Task: estimate the hybrid DFT (HSE06) result for selenium on the silicon site in stishovite (SiO₂) (x_Se = 25%).
Answer: lattice parameter a 4.316 angstrom, length of lattice vector c 2.790 angstrom, average distance from the dopant site to its 6 nearest neighbors 1.964 angstrom and relative change in mean atomic volume 11.72 %

Q: What does DFT (r2SCAN) give for Mg3Y3CuSi2 [P-62m]?
A: The lattice parameter a is 7.190 angstrom and the length of lattice vector c is 4.266 angstrom.

Task: estimate the DFT (r2SCAN) result for germanium on the indium site in a sheet of InS (indium sulfide) (site fraction 1/18).
Answer: lattice parameter a 3.890 angstrom, geometric thickness (center to center of the outermost atoms) 5.138 angstrom, average distance from the dopant site to its 4 nearest neighbors 2.512 angstrom and change in the in-plane area per atom 0.090 %

Task: estimate the DFT (r2SCAN) result for TiCo₂Si (titanium cobalt silicide) [Fm3̄m].
Answer: lattice parameter a 5.714 angstrom, density 6.901 g/cm3, average nearest-neighbor distance ⟨d_NN⟩ 2.474 angstrom and minimum atomic pair distance r_min 2.474 angstrom
Experiment gives it a = 5.743 Å.

Task: estimate the DFT-PBEsol result for intermetallic EuCa₂Pb₄ [Immm].
Answer: lattice parameter a 4.514 angstrom, unit-cell edge length b 4.677 angstrom, length of lattice vector c 21.33 angstrom, density 7.825 g/cm3, average nearest-neighbor distance ⟨d_NN⟩ 3.169 angstrom and mean bond length at the Pb site for 3-fold coordination 3.067 angstrom

Q: What does DFT (r2SCAN) give for nickel on the iron site in Ba₂FeWO₆ (barium iron tungsten oxide) [Fm3̄m] (site fraction 1/4)?
A: The lattice parameter a is 8.099 angstrom, the average distance from the dopant site to its 6 nearest neighbors is 2.107 angstrom and the relative change in mean atomic volume is -0.062 %.

Task: estimate the r2SCAN+D3(BJ) result for yttrium on the zirconium site (site 1 of 3) in Zr₃SSe₅ [P3m1] (site fraction 1/12).
Answer: lattice parameter a 3.793 angstrom, length of lattice vector c 18.06 angstrom, average distance from the dopant site to its 6 nearest neighbors 2.745 angstrom and relative change in mean atomic volume -0.215 %

Q: What does DFT-PBEsol give for intermetallic MnFe₄ [P1̄]?
A: The lattice parameter a is 2.396 angstrom, the unit-cell edge length b is 3.944 angstrom, the length of lattice vector c is 6.079 angstrom, the density is 8.587 g/cm3, the average nearest-neighbor distance ⟨d_NN⟩ is 2.396 angstrom and the mean bond length at the Fe site for 8-fold coordination is 2.410 angstrom.

Task: estimate the DFT (r2SCAN) result for magnesium on the scandium site in intermetallic Sc₂Mn₃Al [R3̄m] (site fraction 1/8).
Answer: lattice parameter a 4.859 angstrom, length of lattice vector c 12.71 angstrom, average distance from the dopant site to its 16 nearest neighbors 2.944 angstrom and relative change in mean atomic volume -0.559 %

Q: What does hybrid DFT (HSE06) give for LaGaSe₂ (lanthanum gallium selenide) [Pmc2₁]?
A: The lattice parameter a is 4.248 angstrom, the unit-cell edge length b is 5.847 angstrom, the length of lattice vector c is 7.975 angstrom, the density is 6.147 g/cm3, the average nearest-neighbor distance ⟨d_NN⟩ is 2.680 angstrom and the minimum atomic pair distance r_min is 2.485 angstrom.

Q: What does DFT (r2SCAN) give for chlorine on the selenium site in Y₂PdSe (yttrium palladium selenide) [R3̄m] (site fraction 1/7)?
A: The lattice parameter a is 3.948 angstrom, the length of lattice vector c is 21.71 angstrom and the relative change in mean atomic volume is -0.059 %.

Q: What does DFT (r2SCAN) give for Zr₂PtPdCu₂In₂ [P4̄m2]?
A: The lattice parameter a is 4.587 angstrom and the length of lattice vector c is 6.533 angstrom.

Task: estimate the DFT (r2SCAN) result for InAl₃P₄ (indium aluminum phosphide) [Pm].
Answer: lattice parameter a 6.475 angstrom, unit-cell edge length b 3.936 angstrom and length of lattice vector c 6.824 angstrom

Q: What does DFT (r2SCAN) give for lead on the sodium site in CsNa₂TaS₄ (cesium sodium tantalum sulfide) [I4̄2m] (site fraction 1/8)?
A: The lattice parameter a is 7.341 angstrom, the length of lattice vector c is 8.863 angstrom, the average distance from the dopant site to its 4 nearest neighbors is 2.972 angstrom and the relative change in mean atomic volume is 0.740 %.

Task: estimate the r2SCAN+rVV10 result for boron on the germanium site (site 2 of 3) in SnGe₃Te₄ [Pm] (site fraction 1/12).
Answer: lattice parameter a 7.292 angstrom, unit-cell edge length b 4.208 angstrom, length of lattice vector c 7.802 angstrom, average distance from the dopant site to its 3 nearest neighbors 2.276 angstrom and relative change in mean atomic volume -0.915 %

Task: estimate the DFT (r2SCAN) result for N substituting for S (site 1 of 3) in Pb5CdS3Se3 [Pmm2] (1 in 6).
Answer: lattice parameter a 4.135 angstrom, unit-cell edge length b 5.948 angstrom, length of lattice vector c 12.76 angstrom, average distance from the dopant site to its 6 nearest neighbors 2.703 angstrom and relative change in mean atomic volume -2.938 %